DFT results

formula, symmetry, case, functional, remark, cell volume per atom [A^3/atom], experimental value
wurtzite ZnS, P63mc, -0.5% uniaxial strain along [0001], DFT (PBEsol), -, 19.1, unstrained ZnS (P63mc): volume 19.81 Å³/atom (diffraction)
AlBNAs, R3m, at 2 GPa, rev-vdW-DF2, -, 12.4, -
aluminum, -, -1% (110) biaxial strain, r2SCAN meta-GGA, "doubtful: the k-mesh, or the interpolation on it, may be too coarse", 15.8, unstrained Al (Fm-3m): volume 16.60 Å³/atom (diffraction)
fluorite-type purple gold, -, under 10 GPa pressure, r2SCAN meta-GGA, -, 16.8, AuAl2 (Fm-3m) at ambient pressure: volume 18.00 Å³/atom (diffraction)